## Ir2CoNi5Si8 (Pm), external pressure of 6 GPa
PBE results
volume: 12.4 Å³/atom

## CdZnSe2 (P3m1)
HSEsol results
theoretical band gap: 1.66 eV
observed: CdZnSe2 (alloy, F-43m): band gap 2.1 eV (experimental value quoted from Adachi's 2009 compilation)

## RuNiSi2 (P2_1), under uniaxial strain of +2% in the [010] direction
r2SCAN results
longest distance from Ni to its first shell of neighbours: 2.880 Å
mean transverse strain: -0.668 %

## cubic KCdF3 (Pm-3m)
GW (G0W0 from PBE) results
theoretical band gap: 6.18 eV